Calculated properties

## trigonal Ge<sub>2</sub>Al<sub>2</sub>Te<sub>5</sub> (P-3m1)
rev-vdW-DF2 results
lattice parameter a: 4.100 Å
unit cell dimension c: 16.80 Å
volumetric mass density: 5.685 g/cm3
average nearest-neighbour interatomic distance: 2.859 Å
shortest Al–neighbor distance in the first coordination shell: 2.733 Å
d<sub>max</sub> from Al to its first coordination shell: 3.001 Å

## monoclinic Ga<sub>6</sub>SeS<sub>5</sub> (Cm)
PBE+D3(BJ) results
m<sub>h</sub>* (harmonic average over directions): 0.349 m_0

## tetragonal PbTiO<sub>3</sub>, in the unit cell of BaTiO<sub>3</sub>
PBE results
static relative permittivity: 146.7
experimental value: unstrained PbTiO3 (perovskite, P4mm): static permittivity = 200 (approximate value)

## B1 AgCl, uniaxially strained by -1.5% along [110]
PBEsol results
average electron effective mass: 0.25 m_0
experimental value: unstrained AgCl (Fm-3m): electron mass = 0.3988 m_e (cyclotron resonance)